Calculated properties

| formula | symmetry | case | method | remark | theoretical band gap [eV] | expt. |
|---|---|---|---|---|---|---|
| AlBN2 | P-4m2 | +1% biaxial strain in the (100) plane | GGA-PBEsol | - | 2.9 | - |
| Ni2AuSn | Cmcm | +2.4% biaxial strain in the (001) plane | GGA-PBEsol | - | 0.0 | - |
| monoclinic La₂Cl₃Br₃ | Pm | shear strain of +5.4% between the [010] and [001] directions | GGA-PBE | - | 3.1 | - |
| monoclinic zinc germanium nitride | P2₁/c | - | HSE06@PBE | - | 2.8 | ZnGeN2 (Pna21): band gap = 3.42 eV (powder) |
| trigonal Ge₅Si₇ | P3m1 | - | GGA-PBE | - | 0.5 | - |
| orthorhombic SrCaTiSnO₆ | Pmmm | at a pressure of 5 GPa | GGA-PBEsol | - | 3.0 | - |
| tetragonal InGaN₂ | P-4m2 | -2% axial strain in the [100] direction | HSE06@PBE | - | 1.1 | In0.5Ga0.5N (alloy, wurtzite, P63mc): band gap = 1.75 eV (film, 295 K, optical absorption) |
| SnO2 | - | sheet | r²SCAN | - | 3.1 | - |
| orthorhombic germania | C222₁ | - | HSEsol | - | 5.1 | GeO2 (rutile, P42/mnm): band gap = 4.68 eV |
| hexagonal barium hydride | P6₃/mmc | - | HSE | - | 2.7 | - |
| Ga2SeS | P-6m2 | - | PBE0@PBE | - | 2.5 | - |
| M-yttrium tantalate | C2/c | - | HSE06@PBE | - | 6.0 | band gap = 5.0 eV (transmittance) |
| tetragonal HfZrSi₂O₈ | I-4m2 | ε_biax = +1.6% in the (001) plane, all other strains zero | GGA-PBE | - | 4.5 | - |
| hexagonal RbAg₄In₆ | P-6m2 | at a pressure of 2 GPa | r²SCAN | - | 0.0 | - |
| tetragonal PZT 50/50 | P4mm | (001) plane strained biaxially by +1.2% | HSE | - | 3.0 | - |
| monoclinic Cu₂ScAlO₄ | C2/m | -0.5% axial strain in the [010] direction | r²SCAN | - | 2.3 | - |
| ZrSiO4 | P-6m2 | on the lattice of GeSiO4 | HSE | - | 6.5 | unstrained ZrSiO4 (I41/amd): band gap = 7.1 eV (estimate from synchrotron-excited luminescence spectra) |
| cubic Mg₃CdO₄ | Pm-3m | (001) plane strained biaxially by +2% | HSE06@PBE | - | 2.4 | - |
| MnFe | P4/mmm | +2.4% uniaxial strain along [001] | r²SCAN | doubtful | 0.0 | - |
| monoclinic GeSi₂O₆ | C2 | ε_biax = +2% in the (001) plane, all other strains zero | HSE06@PBE | - | 6.4 | - |
| orthorhombic ZrSi₂O₆ | C222 | in the unit cell of GeSi₂O₆ | PW91 | - | 4.4 | - |
| ScSnSbTe₄ | - | free-standing 2D crystal | r²SCAN | - | 0.6 | - |
| hexagonal Li₆PAs | P-6m2 | (10-10) plane strained biaxially by +3% | GGA-PBE | - | 0.6 | - |
| orthorhombic Ca₃Mn₂O₇ | Cmcm | (001) plane strained biaxially by -3.6% | DFT-LDA | doubtful: the gap is so narrow that the bands may be crossed or inverted | 0.1 | unstrained Ca3Mn2O7 (Cmc21): band gap = 1.29 eV (polycrystal, 295 K, diffuse reflectance) |